Formula; Symmetry; Case; Theory; Remark; Result; expt.
hexagonal Hf2Co3Al; P63/mmc, no. 194; (10-10) surface plane, 4.3 Å thick; DFT-PBEsol; -; γ_surf 2.6 J/m²; -
trigonal GaBP2; P3m1, no. 156; neutral B antisite on the Ga site (site 1 of 2), 32-atom simulation cell, with respect to the elemental phases; hybrid DFT (HSE06); doubtful: it includes the strain energy of another functional's geometry; ΔE_f 0.0 eV; -
orthorhombic lanthanum yttriate; Pnma, no. 62; -; hybrid DFT (HSE06); -; "lattice parameter a 6.068 Å; unit cell dimension b 8.531 Å; unit-cell parameter c 5.864 Å"; a = 5.89, b = 6.086, c = 8.511 Å (orthorhombic perovskite, Pbnm setting, on the paper's own axes)
NiAgCu2Al6; Cm; -; DFT (r2SCAN); -; closest atom–atom distance 2.403 Å; -
La2W3O12; C2/c; -; DFT-PBEsol; -; "calculated largest eigenvalue gap in the neighborhood of the Fermi level 3.794 eV; calculated gap between the highest occupied and lowest unoccupied levels 3.794 eV"; -
orthorhombic Mg3MnO4; Pmmm, no. 47; N atom occupying an O lattice site (site 1 of 3), 1 in every 16 substituted; TASK; doubtful; "total spin moment m_s of the cell 0.006 μB; largest local spin magnetic moment μ_spin 4.509 μB"; -
tetragonal CaYSe2F; P4/nmm, no. 129; -; BEEF-vdW; doubtful: it includes the strain energy of another functional's geometry; formation enthalpy -2.5 eV atom⁻¹; -
orthorhombic Sc7As2Te2; Imm2, no. 44; neutral Te monovacancy (8-fold site), supercell size: 33 atoms; BEEF-vdW; doubtful: the average over energy may be far from the value at the Fermi level itself, and can even change the other way; DOS near E_F (about ±0.4 eV) 1.071 states/eV per atom; -
rhombohedral Ca2LaTaO6; R-3, no. 148; Mo atom occupying a Ta lattice site, 1 in every 7 substituted; DFT (r2SCAN); -; ΔE_sub 4.2 eV; -
Ti12InSn3; Pmmm; neutral Ti vacancy (site 1 of 5), 32-atom cell, from the pure elements; DFT-PBEsol; -; ΔE_f 1.8 eV; -
cubic HfIr2Zn; Fm-3m, no. 225; -; DFT (r2SCAN); -; lattice parameter a 6.270 Å; -
trigonal HfZr2TiS8; P-3m1, no. 164; P atom occupying a S lattice site (site 1 of 4), 1 in every 24 substituted; r2SCAN+D3(BJ); doubtful; "total spin moment m_s of the cell 0.125 μB; largest local spin magnetic moment μ_spin 0.041 μB"; -
monoclinic Ag3PtF7; Cm, no. 8; neutral F monovacancy (site 2 of 5), 33-atom simulation cell, with respect to the elemental phases; hybrid DFT (HSE06); doubtful: it includes the strain energy of another functional's geometry; ΔE_f 3.2 eV; -
tetragonal Au3Ag; I4/mmm, no. 139; (100) surface plane, 4.1 Å thick; HISS; doubtful; vacuum work function 4.9 eV; -
tetragonal MgPd14In; P4/mmm, no. 123; neutral Pd monovacancy (site 1 of 5), supercell size: 32 atoms; hybrid DFT (HSE06); -; DOS near E_F (about ±0.4 eV) 0.766 states/eV per atom; -
monoclinic Sn5Ge7; P2, no. 3; neutral Sn monovacancy (site 2 of 4), supercell size: 24 atoms; DFT (r2SCAN); -; "mean outward displacement of first-shell atoms from the defect site -0.312 Å; largest host-atom relaxation distance 0.493 Å"; -